{"compound": "ScSI", "space_group": "Pmmn", "method": "HSE06 hybrid DFT", "unit-cell edge length a [Å]": 3.915, "cell parameter along the b axis [Å]": 5.076, "lattice parameter c [Å]": 9.911}
{"compound": "tetragonal AuI", "space_group": "P4_2/ncm", "experiment": "a = 4.36 Å (AuI type, tetragonal)", "method": "r2SCAN-L", "unit-cell edge length a [Å]": 4.451, "lattice parameter c [Å]": 14.264}
{"compound": "magnetoplumbite (PbFe12O19)", "experiment": "a = 5.877, c = 23 Å (magnetoplumbite)", "method": "LAK", "unit-cell edge length a [Å]": 5.928, "lattice parameter c [Å]": 23.267}
{"compound": "trigonal Pt2Al3", "space_group": "P-3m1", "experiment": "a = 4.207, c = 5.173 Å (Ni2Al3 type, powder XRD with LaB6 standard)", "method": "MS2", "unit-cell edge length a [Å]": 4.204, "lattice parameter c [Å]": 5.175}
{"compound": "defect chalcopyrite HgGa2Se4", "space_group": "I-4", "experiment": "a = 5.711, c = 10.814 Å (powder XRD)", "method": "RPBE", "unit-cell edge length a [Å]": 5.998, "lattice parameter c [Å]": 11.166}
{"compound": "Nb", "space_group": "Im-3m", "experiment": "a = 3.3 Å (body-centred cubic, 300 K, X-ray diffraction)", "method": "LAK", "unit-cell edge length a [Å]": 3.360}
{"compound": "rock-salt CaTe", "space_group": "Fm-3m", "experiment": "a = 6.345 Å (rocksalt)", "method": "RPBE", "unit-cell edge length a [Å]": 6.487}
{"compound": "cubic HfRh", "space_group": "Pm-3m", "experiment": "a = 3.227 Å (experimental value quoted from Pearson's Handbook)", "method": "r2SCAN+D3", "unit-cell edge length a [Å]": 3.240}
{"compound": "FeSi-type PdGa", "experiment": "a = 4.897 Å (295 K, diffraction)", "method": "r2SCAN meta-GGA", "unit-cell edge length a [Å]": 4.905}
{"compound": "MnSO4", "space_group": "Cmcm", "experiment": "a = 5.267, b = 8.046, c = 6.848 Å (diffraction, on the paper's own axes)", "method": "MS2", "unit-cell edge length a [Å]": 5.269, "cell parameter along the b axis [Å]": 8.073, "lattice parameter c [Å]": 6.810}
{"compound": "hexagonal Yb2Ni12P7", "space_group": "P-6", "experiment": "a = 9.051, c = 3.658 Å (diffraction)", "method": "HSE06+D3", "unit-cell edge length a [Å]": 8.865, "lattice parameter c [Å]": 3.553}
{"compound": "ErAG (Er3Al5O12)", "experiment": "a = 11.993 Å (293 K, diffraction)", "method": "RPBE", "unit-cell edge length a [Å]": 12.150}
{"compound": "1T-TiS2", "space_group": "P-3m1", "experiment": "a = 3.408, c = 5.7 Å (hexagonal)", "method": "optB88-vdW", "unit-cell edge length a [Å]": 3.417, "lattice parameter c [Å]": 5.738}
{"compound": "1T-ZrS2", "experiment": "a = 3.667, c = 5.817 Å (hexagonal, single crystal)", "method": "HSEsol", "unit-cell edge length a [Å]": 3.643, "lattice parameter c [Å]": 5.997}
{"compound": "tetragonal CeC2", "space_group": "I4/mmm", "experiment": "a = 3.88, c = 6.49 Å (C11)", "method": "vdW-DF3-opt2", "unit-cell edge length a [Å]": 3.740, "lattice parameter c [Å]": 6.299}
{"compound": "BaSnS2", "space_group": "P21/c", "experiment": "a = 6.092, b = 12.162, c = 6.246 Å (monoclinic, P21/c setting, powder XRD, on the paper's own axes)", "method": "MS2", "unit-cell edge length a [Å]": 6.112, "cell parameter along the b axis [Å]": 12.331, "lattice parameter c [Å]": 6.288, "unit-cell angle β [°]": 95.39}
{"compound": "tetragonal LaAuSb2", "space_group": "P4/nmm", "experiment": "a = 4.436, c = 10.432 Å (diffraction)", "method": "r2SCAN+D4", "unit-cell edge length a [Å]": 4.438, "lattice parameter c [Å]": 10.624}
{"compound": "monoclinic TiS3", "space_group": "P2_1/m", "experiment": "a = 4.948, b = 3.379, c = 8.748 Å (single crystal, single-crystal X-ray diffraction, on the paper's own axes)", "method": "HSE06+D3", "unit-cell edge length a [Å]": 4.865, "cell parameter along the b axis [Å]": 3.353, "lattice parameter c [Å]": 8.576, "unit-cell angle β [°]": 97.28}
{"compound": "orthorhombic SrBi2Nb2O9", "space_group": "Cmc2_1", "experiment": "a = 25, b = 5.506, c = 5.506 Å (diffraction, on the paper's own axes)", "method": "rev-vdW-DF2", "unit-cell edge length a [Å]": 24.940, "cell parameter along the b axis [Å]": 5.571, "lattice parameter c [Å]": 5.577}
{"compound": "cubic Ce3Pd3Bi4", "space_group": "I-43d", "experiment": "a = 10.058 Å (cubic Y3Sb4Au3 type, XRD)", "method": "LAK", "unit-cell edge length a [Å]": 10.243}
{"compound": "V2CAs MAX phase", "experiment": "a = 3.11, c = 11.3 Å (MAX phase)", "method": "revPBE", "unit-cell edge length a [Å]": 3.121, "lattice parameter c [Å]": 11.458}
{"compound": "A15 Cr3Ir", "experiment": "a = 4.668 Å (A15)", "method": "r2SCAN+rVV10", "unit-cell edge length a [Å]": 4.695}
{"compound": "LiBa4Ga5Se12", "space_group": "P-421c", "experiment": "a = 13.591, c = 6.515 Å (93 K, diffraction)", "method": "AM05", "unit-cell edge length a [Å]": 13.668, "lattice parameter c [Å]": 6.505}
{"compound": "β-SrCN2", "experiment": "a = 3.973, c = 15.028 Å (293 K, diffraction)", "method": "r2SCAN+rVV10", "unit-cell edge length a [Å]": 3.947, "lattice parameter c [Å]": 15.091}
{"compound": "Cs2AgInCl6 double perovskite", "space_group": "Fm-3m", "experiment": "a = 10.481 Å (cubic double perovskite (elpasolite), powder XRD)", "method": "r2SCAN meta-GGA", "unit-cell edge length a [Å]": 10.521}
{"compound": "orthorhombic Ag2GeS3", "space_group": "Cmc2_1", "experiment": "a = 11.788, b = 7.075, c = 6.343 Å (300 K, synchrotron powder XRD, on the paper's own axes)", "method": "MS2", "unit-cell edge length a [Å]": 11.594, "cell parameter along the b axis [Å]": 7.089, "lattice parameter c [Å]": 6.446}
{"compound": "CdSnP2 chalcopyrite", "experiment": "a = 5.9 Å", "method": "r2SCAN meta-GGA", "unit-cell edge length a [Å]": 5.933, "lattice parameter c [Å]": 11.598}
{"compound": "W18O49", "space_group": "P2/m", "experiment": "a = 18.334, b = 3.786, c = 14.044 Å (diffraction structure determination, on the paper's own axes)", "method": "HSE06 hybrid DFT", "unit-cell edge length a [Å]": 14.028, "cell parameter along the b axis [Å]": 3.770, "lattice parameter c [Å]": 17.681, "unit-cell angle β [°]": 110.58}
{"compound": "rock-salt SrO", "space_group": "Fm-3m", "experiment": "a = 5.14 Å (rock salt, 298 K)", "method": "vdW-DF3-opt2", "unit-cell edge length a [Å]": 5.147}
{"compound": "hexagonal SrIn2As2", "space_group": "P6_3/mmc", "experiment": "a = 4.222, c = 18.11 Å (hexagonal EuIn2P2 type, single crystal, 200 K, single-crystal X-ray diffraction)", "method": "r2SCANh", "unit-cell edge length a [Å]": 4.241, "lattice parameter c [Å]": 18.190}
{"compound": "IrSb3", "space_group": "Im-3", "experiment": "a = 9.248 Å (skutterudite, 298 K)", "method": "r2SCAN+rVV10", "unit-cell edge length a [Å]": 9.294}
{"compound": "chalcopyrite AgAlSe2", "space_group": "I-42d", "experiment": "a = 5.95, c = 10.71 Å (experiment)", "method": "revPBE+D3", "unit-cell edge length a [Å]": 5.965, "lattice parameter c [Å]": 10.722}